At the hybrid DFT (HSE06) level, KLiAgSbS4 (P31) shows a calculated band-gap energy of 2.7 eV.

At the r2SCAN+rVV10 level, Ge4Se (Cmcm, No. 63) shows a calculated band-gap energy of 0.0 eV.

At the GW (G₀W₀@r2SCAN) level, chalcopyrite MgSiP2 (I-42d) (start: r²SCAN) shows a calculated band-gap energy of 2.3 eV. In the lab, MgSiP2 (I-42d) shows a band gap of 2.34 eV (chalcopyrite, UV-vis-NIR transmittance).

At the DFT (r2SCAN) level, zirconium zinc antimonide (ZrZnSb2) (Pmmn, No. 59) shows a calculated band-gap energy of 0.0 eV.

At the DFT (r2SCAN) level, ordered Mg0.5Zn0.5BeTe2 (I-4, No. 82) shows a calculated band-gap energy of 2.5 eV.

At the hybrid DFT (HSE06) level, SnP4O11 (C2/m) shows a calculated band-gap energy of 5.6 eV.

At the hybrid DFT (HSE06) level, zirconium titanium oxide (ZrTi2O6) (Pnma, No. 62) shows a calculated band-gap energy of 4.6 eV.

At the hybrid DFT (HSE06) level, Ho3CuGeS7 (P63) (remark: 4f levels left out) shows a calculated band-gap energy of 2.8 eV.

At the hybrid DFT (HSE06) level, CuSbS (Pnma, No. 62) shows a calculated band-gap energy of 0.6 eV.

At the hybrid DFT (HSE06) level, beryllium aluminum oxide (Be15Al4O21) (Cm, No. 8) shows a calculated band-gap energy of 8.8 eV.

At the hybrid DFT (HSE06) level, Ti3(BO3)4 (R-3) shows a calculated band-gap energy of 3.8 eV.

At the r2SCANh level, Pd11GdCa3LiO16 (Cm, No. 8) shows a calculated band-gap energy of 0.3 eV.

According to DD-r2SCANH with spin-orbit coupling, Cs2BaCaH6 (Fm-3m) has a calculated band-gap energy of 5.0 eV.

According to DD-r2SCANH with spin-orbit coupling, digallium trisulfide (Ga2S3) (I-4, No. 82) has a calculated band-gap energy of 3.9 eV. When Ga2S3 (monoclinic, Cc) is measured, the band gap is 3.05 eV (single crystal, 300 K, thermoreflectance).

At the DFT (r2SCAN) level, the Fe-Co-Sn compound FeCoSn2 (P2/m, No. 10) shows a calculated band-gap energy of 0.0 eV.

According to DFT (r2SCAN), the Co-Ni-Sn compound Co15Ni2Sn (P4/mmm, No. 123) has a calculated band-gap energy of 0.0 eV.

According to DFT (PBEsol), the Ta-Re-Al compound Ta3Re4Al (I4/mmm, No. 139) has a calculated band-gap energy of 0.0 eV.

At the DD-r2SCANH with spin-orbit coupling level, Sn4Al7Mg4Na15O30 (C2, No. 5) shows a calculated band-gap energy of 7.4 eV.

According to hybrid DFT (HSE06), MoZn14Mg6Te3O32 (C2, No. 5) has a calculated band-gap energy of 3.3 eV.

According to hybrid DFT (HSE06), stannite SnHgCu2Se4 (I-42m, No. 121) has a calculated band-gap energy of 0.3 eV. Measurements on it find a band gap of 0.17 eV (stannite, 300 K, direct).

At the hybrid DFT (HSE06) level, GaZn2PN4 (I-4, No. 82) shows a calculated band-gap energy of 3.9 eV.

At the DFT (r2SCAN) level, PdSiSe (P213) shows a calculated band-gap energy of 0.4 eV.

At the rev-vdW-DF2 level, indium sesquiselenide (In2Se3) (R3m, No. 160) shows a calculated band-gap energy of 0.4 eV. As measured, it has a band gap of 1.25 eV (alpha (3R), rhombohedral layered, 300 K, scanning tunnelling spectroscopy).

According to hybrid DFT (HSE06), ordered In2Se0.5S2.5 (Pmmn, No. 59) has a calculated band-gap energy of 1.3 eV.

At the G0W0 with spin-orbit coupling level, VAg2RbSe3S (C2, No. 5) shows a calculated band-gap energy of 1.6 eV.

According to DFT (r2SCAN), NbK2SbO6 (Fm-3m, No. 225) has a calculated band-gap energy of 3.0 eV.

At the DD-r2SCANH with spin-orbit coupling level, HfGe2MoTe3O2F16 (C2, No. 5) shows a calculated band-gap energy of 3.7 eV.

According to hybrid DFT (HSE06), PbGe12Si11O48 (P1, No. 1) has a calculated band-gap energy of 4.5 eV.

At the hybrid DFT (HSE06) level, lanthanum molybdenum nitride (LaMoN3) (C2/c, No. 15) shows a calculated band-gap energy of 3.1 eV.

At the an optimally tuned hybrid with spin-orbit coupling level, In2MgSiN4 (Pmn21, No. 31) shows a calculated band-gap energy of 3.0 eV.

According to hybrid DFT (HSE06), Li6Gd2UN6 (P-31m) has a calculated band-gap energy of 2.4 eV.

At the hybrid DFT (HSE06) level, silver aluminum hafnium selenide (AgAlHfSe4) (P4122, No. 91) shows a calculated band-gap energy of 1.3 eV.